## SrCu2GeS2Se2 (C2)
PET-OMat-S (machine-learned potential) results
enthalpy of formation: -0.72 eV atom⁻¹

## K$_{5}$CuSbAs (R3m)
HSE results
enthalpy of formation: -0.42 eV atom⁻¹

## K$_{5}$AuO$_{2}$Te (P4/mmm)
BLYP results
enthalpy of formation: -1.24 eV atom⁻¹

## Ga$_{2}$Se$_{2}$Te (Immm)
HSE results
enthalpy of formation: -0.32 eV atom⁻¹

## Ga$_{3}$InNAs$_{3}$ (Amm2)
HSE results
enthalpy of formation: -0.09 eV atom⁻¹

## SrSc2HfO6 (R-3)
TM results
enthalpy of formation: -3.46 eV atom⁻¹

## Gd$_{2}$Co$_{5}$IrPt$_{4}$ (Immm)
HSE results
remark: doubtful: the cell isn't fully relaxed
enthalpy of formation: -0.64 eV atom⁻¹

## TlSe3Cl (R3m)
r²SCAN results
enthalpy of formation: -0.14 eV atom⁻¹

## Zr$_{4}$PdHg (P4/mmm)
HSE results
enthalpy of formation: -0.41 eV atom⁻¹

## Mg$_{2}$NbPd$_{3}$ (P4/mmm)
r2SCAN+SOC results
enthalpy of formation: -0.55 eV atom⁻¹

## Zn$_{3}$Al (Pm$\bar{3}$m)
PET-OMat-S (machine-learned potential) results
enthalpy of formation: 0.02 eV atom⁻¹

## WTa2Mo6 (P-31m)
GGA-PBEsol results
enthalpy of formation: -0.08 eV atom⁻¹

## La$_{2}$RuTe (R$\bar{3}$m)
GGA-PBEsol results
enthalpy of formation: -0.70 eV atom⁻¹

## NiSiP (F$\bar{4}$3m)
DFT-LDA results
enthalpy of formation: -0.27 eV atom⁻¹

## ZrMoSi (P$\bar{6}$2m)
HSE results
remark: doubtful: it includes the strain energy of another functional's geometry
enthalpy of formation: -0.69 eV atom⁻¹

## LaPt$_{2}$Al (R$\bar{3}$m)
PET-OMAD-S (machine-learned potential) results
enthalpy of formation: -1.04 eV atom⁻¹

## MgSb2C2 (P-3m1)
r²SCAN results
enthalpy of formation: 0.55 eV atom⁻¹

## Hf$_{4}$N$_{3}$O (Cmmm)
MACE-MPA-0 (machine-learned potential) results
enthalpy of formation: -1.96 eV atom⁻¹

## ordered SnSe$_{0.5}$Te$_{0.5}$ (P4/nmm)
HSE results
remark: doubtful: it includes the strain energy of another functional's geometry
enthalpy of formation: -0.31 eV atom⁻¹

## Sc$_{3}$Pd$_{2}$Zn$_{3}$Si (P$\bar{6}$2m)
GGA-PBEsol results
enthalpy of formation: -0.66 eV atom⁻¹

## Sr$_{2}$BeAs$_{2}$ (Cmc2$_{1}$)
HSE results
enthalpy of formation: -1.01 eV atom⁻¹

## ordered PdAl$_{0.5}$Ga$_{0.5}$Te$_{4}$ (P$\bar{1}$)
DFT-LDA results
remark: doubtful: it includes the strain energy of another functional's geometry
enthalpy of formation: -0.31 eV atom⁻¹

## Zr$_{2}$Sn (I4/mcm)
optB86b-vdW results
enthalpy of formation: -0.47 eV atom⁻¹

## Sc$_{2}$TiGeC (P4/mmm)
DFT-LDA results
remark: doubtful: it includes the strain energy of another functional's geometry
enthalpy of formation: -0.74 eV atom⁻¹

## AuRhS$_{2}$ (R$\bar{3}$m)
GGA-PBEsol results
enthalpy of formation: -0.43 eV atom⁻¹

## Ge$_{11}$C$_{5}$ (P3m1)
GGA-PBEsol results
enthalpy of formation: 1.04 eV atom⁻¹

## Hf$_{2}$ZrInC (P4/mmm)
PET-OMat-S (machine-learned potential) results
enthalpy of formation: -0.52 eV atom⁻¹

## SrYAuSe3 (Cmcm)
GGA-PBEsol results
enthalpy of formation: -1.49 eV atom⁻¹

## SrCaLi (P4/nmm)
r²SCAN results
enthalpy of formation: 0.03 eV atom⁻¹

## ZnF$_{2}$ (R$\bar{3}$m)
TM results
remark: doubtful: it includes the strain energy of another functional's geometry
enthalpy of formation: -2.29 eV atom⁻¹
experiment: ZnF2 (P42/mnm): formation enthalpy = -764 kJ/mol (298 K, thermochemical tables)

## LiGaSi$_{2}$O$_{6}$ (C222)
SCAN+rVV10 results
remark: doubtful: it includes the strain energy of another functional's geometry
enthalpy of formation: -2.77 eV atom⁻¹

## Ta$_{2}$Zr$_{2}$CN (P3m1)
SOGGA results
enthalpy of formation: -0.91 eV atom⁻¹